First-principles data

According to DFT-LDA, Sc$_2$Se$_2$Te (space group No. 71) (under biaxial strain of -1% in the (001) plane) has a ΔE vs. the undeformed cell of 2.225 meV atom⁻¹ and an average in-plane normal stress (+ tensile, − compressive) of -1.391 GPa.

According to r²SCAN, Mo5Co (space group Cmmm) (remark: doubtful: it includes the strain energy of another functional's geometry) has a ΔH$_f$ of 0.1 eV atom⁻¹.

At the TM level, Ti2ZrMoS8 (space group P2/m) (-2.25% uniaxial strain along [100]) shows a DOS within ~0.4 eV of E$_F$ of 0.383 states/eV per atom, a spin polarization near the Fermi level of 8.66 % and a highest spin moment of any atom of 0.655 Bohr magnetons.

According to LDA (VWN), Cu$_3$Ir$_2$Ni (space group No. 47) has a DOS within ~0.2 eV of E$_F$ of 0.973 states/eV per atom.

At the EAM (force field) level, AgCo (space group No. 11) (remark: doubtful) shows an isotropic shear modulus μ (Hill approximation) of 44.84 GPa, an aggregate Young's modulus Y (VRH) of 121.4 GPa, a Poisson's ratio (Voigt–Reuss–Hill average) of 0.354, a longitudinal wave speed c$_L$ in a polycrystal of 4.522 km/s, an aggregate shear-wave velocity V$_S$ of 2.152 km/s and an elastic-constant Debye temperature T$_D$ of 296.9 K.

At the r²SCAN level, Magnéli phase Ti$_9$O$_{17}$ (under biaxial strain of +2% in the (010) plane) shows a longest O–X distance (X = first-shell neighbor) of 2.203 angstrom and a lattice strain Δd/d$_0$ of the (010) planes of -1.427 %.

Experiment gives MnLaGe (P4/nmm) an ordered moment of 3.58 μB (for Mn, 2 K, neutron powder diffraction). According to r²SCAN, MnLaGe (space group No. 59) (parallel spins) (remark: doubtful: it relaxed to a cell whose proportions differ from the given one's by over 8%) has a DOS within ~0.4 eV of E$_F$ of 0.588 states/eV per atom, a spin polarization near the Fermi level of -49.45 % and a highest spin moment of any atom of 3.946 Bohr magnetons.

At the SOGGA level, FeY$_2$C (space group No. 71) shows a volume per atom of 20 A^3/atom.